DFT results

formula, space group, case, method, remark, theoretical bandgap energy [eV], observed
CoO2, -, "sheet, +3.2% uniaxial strain in its plane, at right angles to a shortest lattice vector", r²SCAN, "doubtful: the cells may be in different spin or electronic states, so their differences needn't come from the stated change", 0.20, -
silver monochloride (AgCl), Cmcm, on the lattice of InCl, HSE06@PBE, -, 2.54, unstrained AgCl (Fm-3m): band gap = 3.0 eV
PdAuSn6Bi2, P2, "+2.4% biaxial strain in the (100) plane, other dimensions held", LAK, -, 0.00, -
indium monophosphide (InP), -, +2.4% uniaxial strain along [001], PBEsol, -, 0.46, "unstrained InP (zinc blende, F-43m): band gap = 1.34 eV (300 K)"
ordered Si0.5Ge0.5, P-6m2, -2% uniaxial strain along [11-20], rSCAN, -, 0.33, "Si0.5Ge0.5 (alloy, amorphous): optical gap = 1.45 eV (film, hydrogenated a-Si,Ge:H, about 50 at.% Ge, glow discharge, Tauc plot)"
ordered In0.5Ga0.5N, Pmc21, -, HSE06@PBE, -, 1.41, "In0.5Ga0.5N (alloy, wurtzite, P63mc): band gap = 1.75 eV (film, 295 K, optical absorption)"
ordered Ge0.5Si0.5O2, P2, -, mBJ, -, 6.92, -
anatase titanium(IV) oxide, -, -, HSE06, -, 3.54, "band gap = 3.2 eV (anatase, bulk)"
Nb3AlC2, P63/mmc, -, LDA, -, 0.00, -
YAgO2, P63/mmc, "+3.6% biaxial strain in the (0001) plane, other dimensions held", PBE, -, 2.44, -
rorisite (CaFCl), P4/nmm, -, SCAN, -, 6.30, -
Ca2ZrTiO6, P4/mmm, on the lattice of Sr2ZrTiO6, PBE, -, 1.51, -
layered LiCoO2, R-3m, +1% uniaxial strain along [0001], PBE, -, 1.02, -
ordered Ag3OCl0.5Br0.5, P4/mmm, -, r²SCAN, -, 0.00, -
ordered Ba0.5Ca0.5TiO3, Fm-3m, on the lattice of BaSrTi2O6, B3LYP, -, 3.62, -
PbTiO2Se, P4mm, -, HSE06, -, 1.33, -
W2SeTe3, P-6m2, P3m1 order with 0% unlike pairs, LDA, -, 0.38, -
LaPbAlNbO6, F-43m, -4.5% biaxial strain in the (001) plane, RPBE, -, 0.00, -
Nb3Mo3Al2, R32, +1% biaxial strain in the (0001) plane, PBEsol, -, 0.00, -
InBAsP, Pmm2, -, HSE06, -, 0.00, -
GaS, -, "sheet, -1.5% uniaxial strain in its plane, at right angles to a shortest lattice vector", GLLB-SC, -, 3.94, -
Mg10GeBi, C2, +1.6% biaxial strain in the (001) plane, PBE, -, 0.00, -
Sr2CuO2Br2, I4/mmm, -2.4% biaxial strain in the (100) plane, PBE+D3(BJ), -, 0.00, -
anatase-type zirconium(IV) oxide, I41/amd, -, r²SCAN, -, 4.49, ZrO2 (phase not stated): band gap = 5.8 eV (gate oxide)
InGaO3, R3c, -, PBE, -, 1.78, "InGaO3 (β-Ga2O3 type, C2/m): band gap = 3.3 eV (approximate)"
MgSn2O4, C2/m, -, r²SCAN, -, 0.86, -
TiPd2Mg, P4/mmm, on the lattice of TiPd2Zn, r²SCAN, -, 0.00, -
Sr2LaTaO6, R-3, -, PBE0, -, 5.94, -
rutile germanium(IV) oxide, P42/mnm, started as Pnnm, GW (G0W0@PBE), -, 3.30, "band gap = 4.6 eV (rutile, single crystal, spectroscopic ellipsometry)"
orthorhombic barium diiodide, -, -, GW (G0W0@PBEsol), -, 5.08, -
NiAs-type nickel monotelluride, P63/mmc, -, revTPSS, -, 0.00, -
monoclinic disodium carbonate, -, "+3% biaxial strain in the (001) plane, other dimensions held", PBEsol, -, 3.72, -